Computed values

| formula | symmetry | functional | remark | net magnetic moment [μB per atom] | lab value |
|---|---|---|---|---|---|
| monoclinic MnCoNiLi$_{3}$O$_{6}$ | C2, no. 5 | vdW-DF-cx | - | 0.08 | - |
| NaFeO2 | Pna21 | revTPSS | in its own antiferromagnetic order | 0.00 | NaFeO2 (R-3m): saturation moment per atom = 1.25 μB (in a saturating field, pulsed-field magnetization to 25 T) |
| monoclinic GdK$_{3}$F$_{6}$ | P2$_{1}$/c, no. 14 | r²SCAN+D3 | - | 0.70 | - |
| daubréelite (iron thiochromite) | - | rVV10 | - | 0.29 | saturation moment per atom = 0.227 μB (spinel) |
| monoclinic KYbW | - | vdW-DF3-opt2 | - | 0.08 | - |
| cubic Rh$_{3}$Th | Pm$\bar{3}$m, no. 221 | r²SCAN0 | - | 0.00 | - |
| monoclinic Co$_{2}$Na$_{7}$O$_{6}$ | C2/c, no. 15 | optB88-vdW | in its own antiferromagnetic order | 0.00 | - |
| Ni2TiIn | Fm-3m | r²SCAN+D4 | - | 0.00 | - |
| trigonal ZnMn$_{2}$As$_{2}$ | P$\bar{3}$m1, no. 164 | DFT (LDA) | it relaxed far from the starting structure; in its own antiferromagnetic order | 0.00 | - |
| Rh2Si | Pnma | r²SCAN+D4 | - | 0.00 | - |
| CsCl-type IrY | - | vdW-DF2 | - | 0.00 | - |
| cubic FeTi | Pm$\bar{3}$m, no. 221 | r²SCAN+D4 | - | 0.00 | - |
| hexagonal Fe$_{2}$BP$_{3}$O$_{12}$ | P6$_{3}$/m, no. 176 | r²SCAN+D3 | D3 may have made this false; in its own antiferromagnetic order | 0.00 | - |
| Heusler Ni2VSn | Fm-3m | HSEsol | in its own antiferromagnetic order | 0.00 | - |
| orthorhombic cerium tritelluride | Cmcm, no. 63 | r²SCAN+D4 | in its own antiferromagnetic order | 0.00 | - |
| orthorhombic lanthanum orthoferrite | - | r²SCAN+D4 | in its own antiferromagnetic order | 0.00 | saturation moment per atom = 0.0088 μB (orthorhombic perovskite, single crystal, in a saturating field, weak ferromagnetic moment of canted antiferromagnet) |